Calculated properties

r²SCAN gives hexagonal Mg2PtSi [P6_3/mmc] a cell volume per atom of 16.8 A^3/atom. When it is measured, the volume is 16.73 Å³/atom (diffraction). r2SCAN+rVV10 predicts that Ti2CdC [P63/mmc] has a magnetization M of 0.00 μB/atom. r2SCAN+rVV10 gives ZrSiSe4 [Cmc21] a theoretical minimum vertical gap between the valence and conduction bands of 0.72 eV. r2SCAN+rVV10 with independent particles and HSE06's gap, at long wavelengths gives monoclinic Al2AsGaSe3 [Cm] a zero-frequency birefringence at the independent-particle level of 0.025 and an independent-particle refractive index in the long-wavelength limit of 2.57. r²SCAN predicts that SeO2 [Cc] has a magnetization M of 0.00 μB/atom. r²SCAN predicts that orthorhombic bismuth oxyiodate [Pca2_1] has a static dielectric constant κ of 30.4. r²SCAN predicts that tetragonal Al2Li2Si [I4_1/amd] has a cell volume per atom of 16.9 A^3/atom. r²SCAN gives cubic CaNaSb [F-43m] a theoretical minimum vertical gap between the valence and conduction bands of 2.24 eV.